DFT results

AuCu₄ in #87
functional: r²SCAN+rVV10
volume: 12.6 Å3/atom

Ba2AgO2F in R-3m
functional: PET-OMAD-S (machine-learned potential)
volume: 22.2 Å3/atom

Ba₂TaSnO₆ in #225
functional: r2SCAN meta-GGA
volume: 15.0 Å3/atom

Pd₂In₃ in #164, uniaxially strained by +1.2% along [0001]
functional: TM
volume: 19.7 Å3/atom

kesterite copper cadmium germanium sulfide
functional: PET-OMat-S (machine-learned potential)
volume: 20.4 Å3/atom
experiment: Cu2CdGeS4 (Pmn21): volume 19.85 Å³/atom (diffraction)

Mg₂Cd₃Te₅ in #160
functional: PET-OMAD-S (machine-learned potential)
volume: 33.9 Å3/atom

ScHfN₂ in #194
functional: GAM
volume: 11.8 Å3/atom

SrCu₂Te₂ in #139, uniaxially strained by +2.4% along [100]
functional: HSE12s+SOC
volume: 25.4 Å3/atom

MgBeSbH in #156
functional: MACE-MPA-0 (machine-learned potential)
volume: 15.7 Å3/atom

SbPO4 in Cmcm
functional: PBEsol+D3
volume: 12.8 Å3/atom

In3AlAs2Sb2 in P3m1, at 6 GPa
functional: DFT-LDA
volume: 26.7 Å3/atom

Ca₂PbBr₆ in #12, biaxial ε∥ = -1.2%, (001) plane
functional: rVV10
volume: 33.2 Å3/atom

ZrNbAl in #194
functional: SCAN
volume: 18.7 Å3/atom

MgScAgNi in #216
functional: HISS
volume: 17.0 Å3/atom

GaAl₂As₃ in #119, at 2 GPa
functional: r2SCAN meta-GGA
volume: 22.3 Å3/atom

ZnAl₃ in #12
functional: r2SCAN meta-GGA
volume: 15.7 Å3/atom

AlB₂P₂Sb in #156
functional: PBEsol+D3
volume: 16.4 Å3/atom

LaSH in #187
functional: PET-OMAD-S (machine-learned potential)
volume: 17.8 Å3/atom

FrScS₂ in #194
functional: r2SCAN meta-GGA
volume: 26.7 Å3/atom

2H-tin disulfide in #164, biaxial ε∥ = -1.6%, (101̄0) plane
functional: r²SCAN+D3(BJ)
volume: 22.4 Å3/atom

wurtzite beryllium selenide
functional: SevenNet-l3i5+D3(BJ) (machine-learned potential)
volume: 16.6 Å3/atom

Hf₂VRh₉ in #164
functional: SevenNet-0 (machine-learned potential)
volume: 14.9 Å3/atom

KAlTe2 in I-42d
functional: r²SCAN+rVV10
volume: 35.3 Å3/atom

BaTe in Pm-3m
functional: PET-OMAD-S (machine-learned potential)
volume: 36.4 Å3/atom
experiment: BaTe (Fm-3m): volume 42.62 Å³/atom (diffraction)

IrSnSe₄ in #12, biaxial ε∥ = -1.6%, (100) plane
functional: HSE06+D3(BJ)
volume: 21.2 Å3/atom

Sc₂GaN₃ in #139, biaxial ε∥ = +1%, (001) plane
functional: PET-OMAD-S (machine-learned potential)
volume: 10.8 Å3/atom

GaAl₂PAs₂ in #156, at 1 GPa
functional: PET-OMAD-S (machine-learned potential)
volume: 21.7 Å3/atom

HfTa₂N in #129
functional: HSE12s
volume: 15.1 Å3/atom

BaBiAs in #11
functional: mBEEF
volume: 34.2 Å3/atom

NiZn2Si in I4/mmm
functional: MACE-MPA-0 (machine-learned potential)
volume: 13.0 Å3/atom

Ge₃C in #156, biaxial ε∥ = -2.4%, (101̄0) plane
functional: DFT-LDA
volume: 16.4 Å3/atom

ε-tricobalt nitride, uniaxially strained by +0.75% along [0001]
functional: HSE06 hybrid DFT
remark: doubtful
volume: 11.2 Å3/atom